Computed values

1. D022 VNi₃ (I4/mmm), -1.5% biaxial strain in the (001) plane: TM density of states within about 0.2 eV of the Fermi level 0.664 states/eV per atom, mean Fermi velocity 2.814 10⁵ m/s, energy relative to the unstrained cell 5.581 meV/atom, mean in-plane stress, positive in tension -5.319 GPa
2. Mg₂ScTi₃C₂Sn₂ (Fmmm): DFT (r2SCAN) volume 16.2 Å³/atom
3. In₃Al₂N₄Sb (R3m): optB88-vdW density of states within about 0.2 eV of the Fermi level 0.134 states/eV per atom
4. Ta2O5 (Cmmm): WC calculated band gap 2.21 eV; vs measured: Ta2O5 (phase not stated): band gap = 3.9 eV
5. Cd₂HgS₂Te (I4̄m2): hybrid DFT (HSE06) calculated smallest direct gap 0.973 eV
6. Nb₃HfCN₃ (P4mm): DFT (r2SCAN) density 9.552 g/cm³, mean distance to the nearest neighbour 2.204 Å, lattice constant a 3.145 Å, lattice constant c 8.985 Å, mean distance from the Nb site to its 6 nearest neighbours 2.232 Å
7. WAlO₄ (Cmmm), +2.4% biaxial strain in the (010) plane: DFT (r2SCAN) volume 10.2 Å³/atom; vs measured: unstrained WAlO4 (C2/m): volume = 9.78 Å³/atom (diffraction)
8. MgAl₂S₄ (R3̄m): PET-MAD-S 1.6+D3(BJ) (machine-learned potential) formation energy -1.46 eV/atom
9. ZrAgGa₂ (P4/mmm): DFT (PBEsol) density of states within about 0.2 eV of the Fermi level 0.354 states/eV per atom, shear modulus (Hill average) 57.58 GPa, Young's modulus (Hill average) 148.5 GPa, elastic constant C11 175.8 GPa, elastic constant C12 88.23 GPa, elastic constant C13 88.42 GPa
10. V₂CuC (R3̄m), on the lattice of V2RhC: hybrid DFT (HSE06) density of states within about 0.2 eV of the Fermi level 0.540 states/eV per atom, mean Fermi velocity 3.955 10⁵ m/s
11. Cs2SeI4 (I4/mmm), +2.4% biaxial strain in the (001) plane, other dimensions held: optB88-vdW energy relative to the unstrained cell 3.933 meV/atom, mean in-plane stress, positive in tension 0.489 GPa
12. Ca₃Cd₂Se₄Te (Cm): evGW@r2SCAN calculated band gap 2.48 eV